{"compound": "CuCa2O3", "space_group": "Immm", "method": "r2SCAN", "longest distance from Cu to its first shell of neighbours [Å]": 1.937}
{"compound": "CdZnSi2As4", "space_group": "I-4", "system": "+2% biaxial strain in the (100) plane, other dimensions held", "method": "r2SCAN", "computed smallest direct gap [eV]": 1.041}
{"compound": "B6P2AsSb3", "space_group": "P3m1", "method": "PBEsol", "remark": "without LO-TO splitting", "highest zone-center phonon [cm-1]": 762}
{"compound": "CuKO", "space_group": "I4/mmm", "system": "biaxially strained by +3% in the (001) plane", "method": "SOGGA", "volume [Å³/atom]": 20, "experiment": "unstrained CuKO (I4/mmm): volume 19.82 Å³/atom (diffraction)"}